Task: estimate the PBEsol+D3(BJ) result for L12 Au3Cu (biaxial ε_∥ = +0.5%, (001) plane) (remark: doubtful).
Answer: average DOS within approximately ±0.2 eV of the Fermi level 0.236 states/eV per atom

Q: What does DFT (PBEsol) give for BTaC2 [P3m1]?
A: The theoretical E_g is 0.00 eV.

Task: estimate the DFT (PBEsol) result for MgMnO3 [#148] (remark: doubtful).
Answer: harmonic mean of the directional hole effective masses 3.765 m₀

Task: estimate the DFT (PBEsol) result for Li2ScTa [#25].
Answer: a 2.754 Å, lattice parameter b 5.297 Å, c lattice constant 5.088 Å, mass per unit volume 5.365 g/cm^3 and mean nearest-neighbour (NN) spacing 2.746 Å

Q: What does r2SCAN meta-GGA give for yttrium orthoaluminate [#155]?
A: The theoretical E_g is 4.73 eV.

Task: estimate the r2SCAN meta-GGA result for TaSiAs [#129].
Answer: average volume per atom 16.1 Å³/atom
Experimentally, TaSiAs (P4/nmm) has a volume of 16.03 Å³/atom (diffraction).

Q: What does GFN1-xTB (tight binding) give for InAl5P2As4 [#25] (biaxial ε_∥ = +1.2%, (010) plane)?
A: The average volume per atom is 22.6 Å³/atom.

Task: estimate the PET-OMAD-S (machine-learned potential) result for Li2Cd5 [P4/mbm].
Answer: average volume per atom 19.9 Å³/atom

Q: What does PBE+U give for EuNi2Au4 [C2/c]?
A: The largest atomic spin magnetic moment is 6.690 Bohr magnetons.

Q: What does DFT (PBE) give for CrFeO3 [#161] (biaxial ε_∥ = +1%, (0001) plane)?
A: The a is 5.067 Å, the c lattice constant is 13.48 Å, the mass per unit volume is 5.179 g/cm^3, the mean nearest-neighbour (NN) spacing is 1.958 Å, the shortest Fe–neighbor distance in the first coordination shell is 1.957 Å and the d_max from Fe to its first coordination shell is 2.161 Å.
In experiments on unstrained CrFeO3 (R-3c), the density is 5 g/cm³.

Task: estimate the WC result for ZrS2 [P42/nmc].
Answer: average volume per atom 20.1 Å³/atom

Q: What does DFT (PBEsol) give for BaPbHf2O6 [#25]?
A: The average volume per atom is 14.4 Å³/atom.